DFT results

## HfTiC2(110) surface in P4/mmm, tetragonal, 6.7 Å thin film
PET-MAD-S 1.6 (machine-learned potential) results
surface energy per unit area: 1.88 J m⁻²

## GeSiO4 in Cmmm, (010) surface, 12.4 Å film
DFT (PBE) results
VBM depth below vacuum: 7.79 eV

## SiGe in R-3m
DFT (PBE) results
formation energy from the elements: 0.02 eV atom⁻¹

## zinc diphosphide (ZnP2), (001) film, film thickness ~14 Å
revTPSS results
calculated minimum direct band gap: 1.867 eV

## MgZnO2 in C2, monoclinic, neutral Mg vacancy (V_Mg) (site 2 of 3), 36-atom cell, chemical potentials of the pure elements
PBEsol+D3(BJ) results
remark: doubtful: it includes the strain energy of another functional's geometry
defect formation enthalpy ΔH_f: 8.76 eV

## Al2AsSb in P3m1, trigonal, Sn incorporated on the As sublattice (Sn_As), site fraction 1/9
DFT (PBEsol) results
ΔE_sub: 1.56 eV

## HfVS4 in C2/m, sheet, 1 layer
HSE06 hybrid DFT results
magnetization M: 0.17 μ_B/atom

## SnCSi22 in P1, triclinic
DFT-LDA results
remark: doubtful: it relaxed to a cell whose proportions differ from the given one's by over 8%
formation energy from the elements: 0.07 eV atom⁻¹

## Na3OCl in Pm-3m
r²SCAN+rVV10 results
calculated widest band gap in the vicinity of the Fermi level: 2.663 eV
calculated gap between the highest occupied and lowest unoccupied levels: 2.663 eV

## Ti in Fm-3m, (110) surface, 14.3 Å film
DFT (PBE) results
work function Φ: 3.36 eV
expt.: Ti (hcp, P63/mmc): work function 4.17 eV (298.15 K)

## InGaAlAs3 in P3m1, Sn substituting for In, 1 in 4
DFT (PBEsol) results
a-axis lattice constant: 4.132 Å
lattice parameter c: 10.11 Å
⟨d_NN⟩ (dopant site, 4-fold coordination): 2.625 Å
relative change in mean atomic volume: 1.206 %

## Si4Ge3C in P-43m
r2SCAN meta-GGA results
electronic DOS in a window of about ±0.4 eV centered on the Fermi energy: 0.053 states/eV per atom

## CsRbLi4I6 in C2/m, monoclinic
DFT (PBE) results
hole eff. mass (directional harmonic avg.): 0.766 m0
maximum zone-centre vibrational frequency of the computational cell: 283.6 1/cm

## Sc2AlInN4 in Pmm2
MACE-MPA-0+D3(BJ) (machine-learned potential) results
formation energy from the elements: -1.29 eV atom⁻¹

## Pb3SeTe2(10-10) surface in P-3m1, trigonal, 3.9 Å thin film
DFT (PBEsol) results
VBM depth below vacuum: 4.08 eV

## TiCrN2 in P4/mmm, (110) surface, 4.2 Å film
DFT (PBE) results
electronic DOS in a window of about ±0.2 eV centered on the Fermi energy: 0.405 states/eV per atom
spin polarization around the Fermi energy: -5.93 %
largest on-site spin moment: 2.253 μ_B

## Pb2SSe(11-20) surface in R-3m, rhombohedral, 8.5 Å thin film
HSE06@PBE results
calculated E_gap: 1.73 eV
expt.: bulk PbS0.5Se0.5 (alloy, Fm-3m): band gap 0.33 eV (300 K)

## Sr2Li2AlSn in P63mc
LAK results
calculated E_gap: 0.00 eV

## ZnGeSb2 in P-4m2, Hg substituting for Zn, 1 in 8
DFT (PBE) results
electronic DOS in a window of about ±0.4 eV centered on the Fermi energy: 0.421 states/eV per atom

## In2GaAlP4 in Cm, (010) surface, 6.0 Å film
HSE06@PBE results
calculated minimum direct band gap: 1.782 eV

## gamma-TiCu in P4/nmm, (001) surface, 5.8 Å film
r2SCAN meta-GGA results
work function Φ: 4.20 eV

## Mg2Ag in I4/mmm, tetragonal
DFT (PBEsol) results
elastic constant C13: 48.75 GPa
elastic constant C33: 52.63 GPa
elastic constant C44: 53.56 GPa
isotropic Poisson ratio (VRH): 0.285
v_L (polycrystal): 4.465 km s⁻¹
polycrystalline transverse sound velocity: 2.449 km s⁻¹

## Ga5AlN6 in Cm, monoclinic, Si incorporated on the Ga sublattice (Si_Ga) (site 2 of 5), site fraction 1/20
DFT (PBEsol) results
calculated widest band gap in the vicinity of the Fermi level: 1.997 eV
calculated gap between the highest occupied and lowest unoccupied levels: 0.000 eV

## europium(II) selenide (EuSe) in Fm-3m, cubic
PW91 results
remark: doubtful
electronic DOS in a window of about ±0.4 eV centered on the Fermi energy: 0.811 states/eV per atom
spin polarization around the Fermi energy: 81.09 %

## Ga4Al2N5P in P3m1, neutral Ga vacancy (site 4 of 4), 36-atom cell
DFT (PBE) results
remark: doubtful
electronic DOS in a window of about ±0.4 eV centered on the Fermi energy: 0.183 states/eV per atom

## SrCaTi2O6 in Fm-3m, cubic
optB88-vdW results
atomic volume: 11.9 Å³ per atom

## BaSr3Si4N8 in Cm
DFT (PBEsol) results
electron band mass: 0.42 m0

## ScInN2(11-20) surface in P3m1, trigonal, 8.9 Å thin film
DFT (PBE) results
calculated E_gap: 1.22 eV

## Ag2InAlSe4 in I-4, tetragonal
DFT (PBEsol) results
calculated minimum direct band gap: 0.446 eV

## Ge2N2O in Cmc2_1, orthorhombic
HSE06@PBE results
calculated E_gap: 4.26 eV

## CuPt-ordered InAlP2 in R3m, (11-20) surface, 6.1 Å film
DFT (PBE) results
mean distance to the closest neighbouring atom: 2.405 Å
film thickness measured between the outermost atomic centers: 4.654 Å
closest atom–atom distance: 2.342 Å

## Fe2Co3 in I4/mmm, (001) surface, 14.2 Å film
DFT (PBE) results
electronic DOS in a window of about ±0.2 eV centered on the Fermi energy: 0.667 states/eV per atom
spin polarization around the Fermi energy: -54.62 %
largest on-site spin moment: 2.733 μ_B